First-principles data

ReSeS [F-43m], start: r²SCAN; G0W0 from r2SCAN; minimum over k of E_c(k) − E_v(k) in r2SCAN-based G0W0: 1.76 eV; offset of the smallest direct gap above the band gap in G0W0 starting from r2SCAN: 0.63 eV; vs experimental value: ReSeS (alloy, P-1): optical gap = 1.39 eV (exciton peak in optical absorption)
KNaLi12S7 [P4/nmm]; HSE06; calculated band-gap energy: 4.29 eV